DFT results

rhombohedral ordered SnSi2.5Ge0.5C3 (space group R3m) was studied in SevenNet-0 (machine-learned potential), where its mean atomic volume equals 13.4 Å³/atom.

Within PBEsol+DMFT, monoclinic RuBi2O6 (space group C2/m) (-0.8% biaxial strain in the (100) plane) is found to have a theoretical band gap of 0.00 eV.

orthorhombic Pb2TaNbO7 (space group Amm2) was studied in SCAN+rVV10, where its theoretical minimum direct energy gap equals 2.750 eV.

monoclinic La4OsRhFe2Si8 (space group Cm) (+1% biaxial strain in the (001) plane) was studied in PBEsol, where its electronic DOS in a window of about ±0.4 eV centered on the Fermi energy equals 0.541 states/eV per atom, its E_strain equals 2.623 meV/atom and its mean in-plane normal stress in the tension-positive convention equals 2.439 GPa.

When Mg2SiO4 (Imma) at ambient pressure is measured, the volume is 9.61 Å³/atom (diffraction). wadsleyite (Mg2SiO4) (space group Imma) (at 5 GPa) was studied in CHGNet 0.3.0+D3(BJ) (machine-learned potential), where its mean atomic volume equals 9.3 Å³/atom.

orthorhombic TaCrNi6 (space group Pmm2) was studied in r2SCAN, where its mean atomic volume equals 11.5 Å³/atom.

Within PBEsol, monoclinic RhGeS (space group P2_1/c) is found to have a formation enthalpy of -0.60 eV per atom.

tetragonal Sc4FeZn3 (space group P4/mmm) was studied in PBEsol+DMFT, where its maximum long-time d-shell magnetic moment in the paramagnetic phase equals 0.176 μ_B, its maximum equal-time d-shell moment equals 1.678 μ_B and its quasi-particle mass in units of the bare band mass equals 1.054.

Within SevenNet-0 (machine-learned potential), trigonal Ba2MgS3 (space group P-3m1) is found to have a mean atomic volume of 27.7 Å³/atom.

MgCdZn4Se6 (space group P3m1) (-2.25% uniaxial strain along [1-100]) was studied in MS-PBEl, where its theoretical minimum direct energy gap equals 1.243 eV.

tetragonal Ti2Fe2RhNiAl2 (space group P-4m2) was studied in PET-OMat-S (machine-learned potential), where its formation enthalpy equals -0.65 eV per atom.

monoclinic LiHSe (space group Cc) was studied in PBEsol, where its formation enthalpy equals -0.64 eV per atom.

Au3PS4 (space group P-43m) was studied in PBEsol, where its VRH Poisson's ratio equals 0.445, its speed of sound (longitudinal, polycrystalline) equals 3.543 km/s, its isotropic aggregate V_S equals 1.119 km/s and its Debye temperature derived from elastic moduli equals 138.6 K.

Pt3Ag5 (space group R-3m) was studied in PBEsol, where its Hill shear modulus equals 51.63 GPa, its Hill Young's modulus E_H equals 141.1 GPa, its elastic modulus C11 equals 279.7 GPa, its elastic modulus C12 equals 142.4 GPa, its elastic modulus C13 equals 120.8 GPa and its elastic modulus C33 equals 262.1 GPa.

Within HISS, AlB2-type MnB2 (+1.12% shear strain between [1-100] and [0001]) is found to have an electronic DOS in a window of about ±0.4 eV centered on the Fermi energy of 0.067 states/eV per atom.

When unstrained AlCu (η, C2/m) is measured, the density is 5.31 g/cm³. η2-AlCu (space group C2/m) (+1.5% biaxial strain in the (001) plane) was studied in r2SCAN, where its lattice constant a equals 12.15 angstrom, its b-axis length equals 4.130 angstrom, its c equals 6.825 angstrom, its calculated density equals 5.388 g/cc, its average nearest-neighbor distance ⟨d_NN⟩ equals 2.455 angstrom and its d_min(Cu–first shell) equals 2.398 angstrom.

tetragonal UPd5Al2 (space group I4/mmm) was studied in r2SCAN, where its magnetic moment equals 0.29 Bohr magnetons per atom.

Within PBEsol, Hg4STe3 (space group P-43m) (-0.75% biaxial strain in the (001) plane) is found to have an E_strain of 0.392 meV/atom and a mean in-plane normal stress in the tension-positive convention of -0.278 GPa.

Within PBEsol, cubic Sc6SnGeN (space group F-43m) is found to have a formation enthalpy of -0.91 eV per atom.

MgSc2SiSe6 (space group R-3) was studied in OFR2, where its CBM effective mass equals 1.25 m₀.

Cs2KAg3O6 (space group C2/m) was studied in MACE-MPA-0 (machine-learned potential), where its formation enthalpy equals -0.71 eV per atom.

Within WC, cubic CoCuBi (space group F-43m) (remark: without LO-TO splitting) is found to have a highest-frequency Γ mode without LO–TO splitting of 183 cm⁻¹.

Within PET-OMat-S (machine-learned potential), tetragonal Ti2CrGa2 (space group P4/mbm) is found to have a lowest q = 0 optical phonon frequency ν_opt (minus sign if imaginary) of 80.55 cm⁻¹.

hexagonal AuCoO2 (space group P6_3/mmc) (-0.75% uniaxial strain along [0001]) was studied in PBEsol, where its mean atomic volume equals 10.8 Å³/atom.

Within PBEsol, monoclinic YSc2InN4 (space group P2/m) is found to have a CBM effective mass of 0.26 m₀.

In the lab, AgInSe2 (I-42d) shows a highest zone-centre phonon of 219 cm⁻¹ (single crystal, polarised far-infrared reflectivity at room temperature). Within LDA, trigonal AgInSe2 (space group P3m1) (remark: without LO-TO splitting) is found to have a highest-frequency Γ mode without LO–TO splitting of 220 cm⁻¹.

Within PET-OMat-S (machine-learned potential), monoclinic AgPd7Al8 (space group Cm) (remark: without LO-TO splitting) is found to have a highest-frequency Γ mode without LO–TO splitting of 342 cm⁻¹.

monoclinic Na2AuCoO4 (space group Pm) (at 2 GPa) was studied in DD-r2SCANH, where its theoretical band gap equals 3.93 eV.

PdNi2Cd (space group P4/mmm) was studied in PBEsol, where its B_0 equals 168 GPa.

Within r2SCAN+rVV10, monoclinic CaOF (space group C2/m) (+2.4% biaxial strain in the (001) plane) is found to have a CBM effective mass of 1.26 m₀.

trigonal Mg5ZnSe5Te (space group P3) was studied in PET-OMat-S (machine-learned potential), where its B_0 equals 44 GPa.

Within r2SCAN, rhombohedral Ta2Nb2VC5 (space group R3m) (+0.75% biaxial strain in the (0001) plane) (remark: doubtful) is found to have an E_strain of 2.034 meV/atom.